{"formula": "griceite (lithium fluoride)", "case": "external pressure of 10 GPa", "xc": "r2SCAN+D3(BJ)", "atomic volume [Å3/atom]": 7.2, "experiment": "LiF (Fm-3m) at ambient pressure: volume = 8.17 Å³/atom (diffraction)"}
{"formula": "Al2InP2As", "sg": "I-4m2, No. 119", "case": "(001) plane strained biaxially by +3%, remaining dimensions unchanged", "xc": "PBEsol+D3", "strain energy E_s [meV atom⁻¹]": 20.31, "⟨σ_∥⟩ (tension positive) [GPa]": 4.458}
{"formula": "cubic BAs", "sg": "F-43m", "xc": "GFN1-xTB (tight binding)", "calculated bandgap energy [eV]": 1.25, "experiment": "band gap = 1.82 eV (zincblende)"}
{"formula": "zinc blende cadmium sulphide", "xc": "PET-OMAD-S (machine-learned potential)", "Voigt–Reuss–Hill shear modulus [GPa]": 16.51, "VRH Young's modulus [GPa]": 45.37, "C11 [GPa]": 72.12, "C12 [GPa]": 53.97, "C44 [GPa]": 24.63, "ν_VRH": 0.374, "experiment": "CdS (hexagonal, P63mc): shear modulus = 15 GPa (293 K, polycrystal average from single-crystal data), Young's modulus = 42 GPa (polycrystal, 293 K), Poisson's ratio = 0.38 (293 K, polycrystal average from single-crystal data)"}
{"formula": "potassium silver bromide KAg3Br4", "sg": "Pm-3m, No. 221", "xc": "DFT-LDA", "harmonic mean of the directional hole effective masses [m0]": 0.617}
{"formula": "α-rhombohedral boron", "case": "(0001) biaxial strain, ε = -3%", "xc": "DFT (PBEsol)", "unit cell dimension a [Å]": 4.727, "lattice parameter c [Å]": 12.56, "crystal density [g/cm³]": 2.660, "average nearest-neighbour interatomic distance [Å]": 1.699, "minimum distance from B to its nearest neighbors [Å]": 1.657, "maximum distance from B to its first-shell neighbors [Å]": 1.901, "experiment": "unstrained B (phase not stated): density = 2.34 g/cm³ (at STP); unstrained B (α-rhombohedral, R-3m): a = 4.908, c = 12.567 Å"}
{"formula": "CdO", "sg": "Fm-3m", "xc": "DFT-LDA", "calculated bandgap energy [eV]": 0.00, "experiment": "optical gap = 2.2 eV"}
{"formula": "TiSiC2", "sg": "P-4m2", "xc": "MACE-MPA-0 (machine-learned potential)", "E_f [eV/atom]": -0.12}